DFT results

| compound | symmetry | case | method | remark | result | observed |
|---|---|---|---|---|---|---|
| Zr₄RhCu | Cmmm, #65 | keeping the Ti₄RhCu lattice | OFR2 | - | mean density of states in a window of roughly ±0.2 eV centred on E_F 0.424 states/eV per atom | - |
| K₂Ca₂AsP | P4̄m2, #115 | - | DFT (PBEsol) | - | theoretical smallest valence-to-conduction band gap at the same k-point 1.365 eV | - |
| pyrite FeS2 | Pa-3 | at 10 GPa | PET-MAD-S 1.6 (machine-learned potential) | - | mean atomic volume 12 Å^3/atom | FeS2 (Pa-3) at ambient pressure: volume = 13.24 Å³/atom (diffraction) |
| Cd₄SSe₂Te | Cmmm, #65 | - | SevenNet-l3i5 (machine-learned potential) | - | E_f -0.4 eV atom⁻¹ | - |
| CaHfTiPt2 | I-4m2 | - | vdW-DF | - | mean density of states in a window of roughly ±0.2 eV centred on E_F 0.670 states/eV per atom | - |
| Ni2PtMn | P4/mmm | on the lattice of Ni2PtPd | DFT (PBEsol) | without LO-TO splitting | ω_max(Γ) 243 cm⁻¹ | - |
| Re₃Si | Pm3̄n, #223 | - | DFT (PBEsol) | - | density 17.31 g/cm3; average nearest-neighbor distance ⟨d_NN⟩ 2.485 angstrom; lattice parameter along the a axis 4.828 angstrom; ⟨d_NN⟩ (Re site, 14-fold coordination) 2.806 angstrom | - |
| SrIn₅ | P6/mmm, #191 | shear strain of +2.25% between the [112̄0] and [0001] directions | rev-vdW-DF2 | - | theoretical bandgap 0.0 eV | - |
| Bi2ZrO5 | Cmc21 | on the lattice of Bi2TiO5 | DFT (PBEsol) | - | lowest zone-center optical phonon frequency (negative if imaginary) 70.61 cm⁻¹ | - |
| RuNO₂F₆ | Cmmm, #65 | - | PBEsol+SOC | - | net magnetic moment μ 0.3 Bohr magnetons per atom | - |
| Sc₆Co₃InGa₂ | Cmmm, #65 | - | PET-OMat-S (machine-learned potential) | - | arithmetic mean of the Voigt and Reuss shear moduli 52.85 GPa; E_VRH 133.4 GPa; highest Gamma-point phonon wavenumber of the calculated cell 269.8 cm⁻¹; excess enthalpy over a mechanical mixture of P4/mmm Sc₂CoIn and P4/mmm Sc₂CoGa 10.47 meV atom⁻¹; Poisson's ratio (Voigt–Reuss–Hill average) 0.262; polycrystalline P-wave velocity 5.478 km s⁻¹ | - |
| Si₃O₄ | P2₁/c, #14 | - | MACE-MPA-0 (machine-learned potential) | doubtful: it includes the strain energy of another functional's geometry | E_f -2.0 eV atom⁻¹ | - |
| Pd5AgTe | P4/mmm | - | hybrid DFT (HSE06) | - | mean density of states in a window of roughly ±0.2 eV centred on E_F 0.323 states/eV per atom; arithmetic mean of the Voigt and Reuss shear moduli 43.33 GPa; E_VRH 117.5 GPa; elastic stiffness constant C11 171.2 GPa; elastic stiffness constant C12 113.6 GPa; elastic stiffness constant C13 117.3 GPa | - |
| LaNi2P2 | I4/mmm | at 5 GPa | DFT (LDA) | - | mean atomic volume 14 Å^3/atom | LaNi2P2 (I4/mmm) at ambient pressure: volume = 15.47 Å³/atom (diffraction) |
| VRhZn | P4/nmm, #129 | -1% biaxial strain parallel to (001) | r2SCAN+D3(BJ)-ATM | - | theoretical bandgap 0.0 eV | - |
| Au₂InGaTe₄ | I4̄2m, #121 | - | DFT (PBEsol) | without LO-TO splitting | ω_max(Γ) 199 cm⁻¹ | - |
| CrGeF₆ | P1̄, #2 | keeping the CuGeF₆ lattice | DFT (r2SCAN) | - | net magnetic moment μ 0.5 Bohr magnetons per atom | - |
| MgCuIn | F4̄3m, #216 | - | PET-OMat-S (machine-learned potential) | - | polycrystalline P-wave velocity 3.883 km s⁻¹; polycrystalline shear wave velocity 1.808 km s⁻¹; Debye characteristic temperature from elastic data 221.3 K | - |
| Mg₃Y₃RhSi₂ | P6̄2m, #189 | - | DFT (PBEsol) | - | resistivity ρ at 300 K 37 μΩ·cm | - |
| Al₃GaS₄Te₂ | Cm, #8 | - | DFT (PBEsol) | doubtful | harmonic mean of the directional hole effective masses 1.603 m_0 | - |
| Sr₂PtH₄ | I4/mmm, #139 | -1% biaxial strain parallel to (001) | optB88-vdW | - | mean atomic volume 15 Å^3/atom | - |
| InGa₅Sb₆ | R3, #146 | -1% biaxial strain parallel to (0001) | DFT (r2SCAN) | - | strain perpendicular to the (0001) plane 0.375 % | - |
| MgHg2ZnS4 | P3m1 | - | DFT (PBEsol) | - | electron effective mass m* 0.08 m_0 | - |
| BaPdCuSi | R3m, #160 | - | DFT (r2SCAN) | - | resistivity ρ at 300 K 22 μΩ·cm | - |
| GaAl₂P₃ | I4̄m2, #119 | uniaxial ε_[001] = +2.4%, ε_⊥ = 0 | DFT (PBEsol) | - | E(ε) − E(0) 4.514 meV atom⁻¹; axial stress under uniaxial loading (tensile positive) 3.058 GPa | - |
| Al₅P₄Sb | I4̄, #82 | - | DFT (PBEsol) | - | elastic stiffness constant C13 59.75 GPa; elastic stiffness constant C33 116.7 GPa; elastic stiffness constant C44 53.95 GPa; Poisson's ratio (Voigt–Reuss–Hill average) 0.275; empirically estimated Vickers hardness 6.279 GPa; polycrystalline P-wave velocity 6.818 km s⁻¹ | - |
| reidite (ZrSiO4) | I41/a | - | hybrid DFT (HSE06) | - | theoretical smallest valence-to-conduction band gap at the same k-point 6.085 eV | - |
| CaLa3 | P-6m2 | - | DFT (PBEsol) | - | elastic stiffness constant C33 54.34 GPa; elastic stiffness constant C44 9.18 GPa; orientationally averaged unscreened plasma frequency 3.025 eV; bare in-plane plasma frequency ω_p,ab 3.508 eV; c-axis Drude plasma frequency 1.685 eV; direction-averaged ρλ 16.47 10⁻¹⁶ Ω m² | - |
| ScInZr₂B₄ | Cmmm, #65 | - | DFT (r2SCAN) | - | mean density of states in a window of roughly ±0.2 eV centred on E_F 0.628 states/eV per atom | - |
| gadolinium nickel borocarbide | I4/mmm, #139 | - | DFT (LDA) | - | theoretical bandgap 0.0 eV | - |
| c-boron arsenide | - | - | WC | - | mean atomic volume 14 Å^3/atom | volume = 13.63 Å³/atom (diffraction) |
| Sr₂CN₂O | R3̄m, #166 | - | DFT (PBEsol) | - | theoretical bandgap 3.5 eV | - |